Calculated properties

| Compound | Symmetry | Case | experiment | Theory | Remark | Mean atomic volume [Å³ per atom] |
|---|---|---|---|---|---|---|
| Rh7In intermetallic | Fm-3m | - | - | r2SCAN | - | 14 |
| SnPb2SSe2 | P-3m1 | - | - | LDA | - | 27 |
| D0a MoNi3 | - | - | volume = 11.90 Å³/atom (diffraction) | EAM (force field) | doubtful: it relaxed to a cell whose proportions differ from the given one's by over 8% | 12 |
| pyrite-type MgO2 | - | -1.5% biaxial strain in the (001) plane | - | PBEsol | - | 9 |
| calcium gold arsenide (CaAuAs) | Amm2 | - | - | r²SCAN+SOC | - | 23 |
| B4NP2Sb | P3m1 | - | - | HSE06 | - | 12 |
| Mg4As2O | I4/mmm | - | - | r²SCANh | - | 16 |
| delafossite AgInO2 | - | -1% uniaxial strain along [11-20] | unstrained AgInO2 (R-3m): volume = 14.63 Å³/atom (diffraction) | mBEEF | - | 15 |
| TiTaMoAl intermetallic | F-43m | - | - | r2SCAN | - | 16 |
| Al4SnSb2Te | I-42m | - | - | HSE06 | - | 30 |
| rocksalt HfN | Fm-3m | - | volume = 11.53 Å³/atom (diffraction) | optB88-vdW | - | 12 |
| chalcopyrite MgSiAs2 | I-42d | - | - | PET-OMAD-S (machine-learned potential) | - | 23 |
| indium oxide (InO) | I4/mmm | at 2 GPa | - | mBEEF | - | 18 |
| molybdenum iodide (MoI6) | R-3 | at 8 GPa | - | rVV10 | - | 30 |
| Hg4Mg3Se2Te5 | R3m | - | - | HSE06 | - | 33 |
| MgCd2Zn2S5 | Imm2 | +1% biaxial strain in the (001) plane | - | PET-OMat-S (machine-learned potential) | - | 23 |
| gallium aluminum antimonide (GaAl7Sb8) | P3m1 | - | - | PBEsol | - | 29 |
| Pt3Pd2Cu | P-3m1 | - | - | OFR2 | - | 14 |
| Ba2Au intermetallic | Amm2 | - | - | r2SCAN | - | 44 |
| LiFe2Si | Fm-3m | - | - | r2SCAN | doubtful | 12 |
| Sc4CS3 | Cmmm | - | - | r2SCAN | - | 17 |
| Cd2Sn2As3Sb | C2 | - | - | LDA | - | 29 |
| Li2Ta2SeS3 | P3m1 | +0.75% uniaxial strain along [1-100] | - | PET-OMat-S (machine-learned potential) | - | 16 |
| iridium boride (IrB2) | Pmmn | - | - | LDA | - | 9 |